DFT results

Compound	Space group	System	Functional	Electron affinity [eV]	measured
zinc blende titanium(IV) carbide	No. 216	(110) slab, 10.0 Å thick layer	DFT-PBEsol	3.40	-
BiSbSeTe2	C2/m	sheet, 2 layers	PBEsol+D3(BJ)	4.35	-
cinnabar-type mercury(II) telluride	-	(101̄0) slab, 10.9 Å thick layer	DFT-PBE	4.21	HgTe (F-43m): electron affinity 5.5 eV
B1 sodium bromide	-	(001) slab, 14.8 Å thick layer	DFT-PBEsol	2.19	NaBr (Fm-3m): electron affinity 0.4 eV (experimental parameter quoted from the review by Poole et al.)
alpha-quartz silicon(IV) oxide	No. 154	(0001) slab, 11.0 Å thick layer	HSE06@PBE	4.34	SiO2 (amorphous): electron affinity 0.9 eV (298 K)
monoclinic Si (elemental silicon)	No. 12	(001) slab, H-terminated 11.1 Å slab	hybrid DFT (HSE06)	3.60	-
tetragonal Hg₂MgS₂Se	No. 119	(100) slab, 6.3 Å thick layer	HSE03	4.13	-
cubic aluminum monophosphide	-	(110) slab, 7.7 Å thick layer	r2SCAN+D3(BJ)	4.33	-
β-NaFeO2-type magnesium silicon nitride	-	(100) slab, 13.2 Å thick layer	HSE06@PBE	2.16	-
orthorhombic MgZn₃O₄	No. 38	(010) slab, 7.8 Å thick layer	DFT-PBEsol	5.88	-
rhombohedral indium sesquioxide	-	(0001) slab, 9.8 Å thick layer	DFT-PBE	5.02	In2O3 (Ia-3): electron affinity 4.5 eV
VN	P63mc	(11-20) surface, 5.9 Å film	DFT-PBEsol	4.49	-